Computed values

Crystal  Symmetry  System  experiment  Functional  Remark  Result
cubic Hf3Te  Pm-3m, #221  -  -  DFT-HSE06  doubtful: it includes the strain energy of another functional's geometry  formation energy -0.16 eV per atom
trigonal Mg2Hg2SSe3  P3m1, #156  -  -  DFT-HSE06  without LO-TO splitting  highest zone-center phonon 350 cm⁻¹
rhombohedral Hf2WAl3  R-3m, #166  -  -  DFT-r2SCAN  -  lowest optical phonon at the zone centre (negative if imaginary) 105.5 cm⁻¹
tetragonal AuGa  I41/amd, #141  -  AuGa (Pnma): volume = 17.14 Å³/atom (diffraction)  DFT-r2SCAN  -  volume 17.2 Å³ per atom
hexagonal BiCuO2  P63/mmc, #194  -  -  LAK  doubtful: it includes the strain energy of another functional's geometry  formation energy -1.05 eV per atom
orthorhombic Ba2AuSb  Amm2, #38  -  -  DFT-HSE06  doubtful: it includes the strain energy of another functional's geometry  energy relative to the Fm-3m structure 60.96 meV/atom
rhombohedral Ta4Pt  R-3m, #166  -  -  DFT (LDA)  -  volume 16.6 Å³ per atom
Cd2Si2PSb2As  C2  -  -  DFT-HSE06  -  highest zone-centre vibration of the computed cell 439.4 cm⁻¹; energy of mixing from Cd2Si2PAs3 and Cd2Si2PSb3 in the C2 structure 23.75 meV/atom
c-BP  -  -  formation enthalpy = -115.5 kJ/mol (298 K, fluorine combustion calorimetry)  WC  -  formation energy -0.46 eV per atom
tetragonal CuNiGaAl  P4mm, #99  on the lattice of PdNiGaAl  -  DFT-HSE06  -  density of states within about 0.2 eV of the Fermi level 0.186 states/eV per atom; mean Fermi velocity 11.31 10⁵ m/s
tetragonal Sr2Ir2GaSi  P4mm, #99  -  -  DFT-r2SCAN  -  density 7.825 g/cm³; mean distance to the nearest neighbour 2.683 Å; lattice constant a 4.242 Å; lattice constant c 7.754 Å; mean distance from the Si site to its 4 nearest neighbours 2.392 Å
tetragonal TiPtRu2  P4/mmm, #123  -  -  DFT (LDA)  -  formation energy -0.48 eV per atom
Fe2Co  P-3m1  +3% biaxial strain in the (0001) plane  -  mBEEF  -  density of states within about 0.2 eV of the Fermi level 0.418 states/eV per atom; spin polarisation near the Fermi level -32.82 %; largest spin moment on one atom 2.898 μB
ScTaO4  Cmmm  -  -  revTPSS  -  calculated smallest direct gap 2.636 eV
NaAg3HfSe4  P-43m  -  -  DFT-PBEsol  -  elastic constant C44 7.24 GPa; longitudinal speed of sound in a polycrystal 2.922 km/s
trigonal MgZn3S4  P3m1, #156  -  -  BLYP  -  formation energy -1.06 eV per atom
Ba4Tl3InBiAs3  Cm  -  -  DFT-PBEsol  -  density 6.946 g/cm³; mean distance to the nearest neighbour 3.036 Å; lattice constant a 23.13 Å; lattice constant b 4.653 Å; lattice constant c 8.103 Å; β of the conventional cell 110.3 °
rhombohedral MgPb4SSe4  R3m, #160  -  -  DFT-HSE06  -  volume 35.2 Å³ per atom
tetragonal LaZr2Ir2  I4/mmm, #139  on the lattice of LaTa2Ir2  -  DFT-r2SCAN  -  resistivity times mean free path, ρλ (along c) 19.83 10⁻¹⁶ Ω m²
hexagonal Ca3AuAl3Ge2  P-62m, #189  -  -  DFT-PBEsol  -  calculated band gap 0.00 eV
tetragonal Ni7Al  I4/mmm, #139  -0.75% biaxial strain in the (100) plane  -  PET-OMat-S (machine-learned potential)  -  volume 10.9 Å³ per atom
orthorhombic Sc2AlN3  Pmmm, #47  -  -  HLE17  -  electron effective mass 0.33 electron masses
ZnGa2GeN4  I-42m  +4.5% biaxial strain in the (001) plane  -  DFT-PBEsol  -  lowest optical phonon at the zone centre (negative if imaginary) 169.8 cm⁻¹; mean lattice thermal conductivity at 300 K 55.50 W/(m K); lattice thermal conductivity across the c axis at 300 K 54.79 W/(m K); mean lattice thermal conductivity at 300 K with a single isotope of each element 59.38 W/(m K)
BeAu2Br4  I-42m  -  -  PET-OMAD-S (machine-learned potential)  -  formation energy -0.40 eV per atom